Formula  Space group  System  experimental value  Functional  Remark  Result
Ir6 Ta1 V1  P6̄m2  -  -  r²SCAN  -  enthalpy of formation -0.6 eV per atom
GaFe  Pm-3m  -  GaFe (R-3m): volume = 13.33 Å³/atom (diffraction)  GAM  doubtful: it relaxed to a cell whose proportions differ from the given one's by over 8%  V/N 13 Å³ per atom
Ag1 Co2 Nb1  P4/mmm  P4/mmm order with 33% unlike pairs  -  PBEsol  -  V/N 13 Å³ per atom
As3 Bi1 Ga1 In3  P4/mmm  -  -  r²SCAN  -  enthalpy of formation 0.0 eV per atom
Y2Ni4InSi3  P-4m2  -  -  SevenNet-l3i5 (machine-learned potential)  -  enthalpy of formation -0.7 eV per atom
PbGe2Se2Te  P3m1  -  -  r²SCAN  -  enthalpy of formation -0.3 eV per atom
Ge2 Pd1 Pt1  Pmn2₁  +1.5% biaxial strain in the (001) plane, other dimensions held  -  HLE17  -  electronic DOS in a window of about ±0.2 eV centered on the Fermi energy 0.296 states/eV per atom
Ba2 Pb1 Sr1 Te4  P2/m  -  -  PBEsol  -  enthalpy of formation -1.4 eV per atom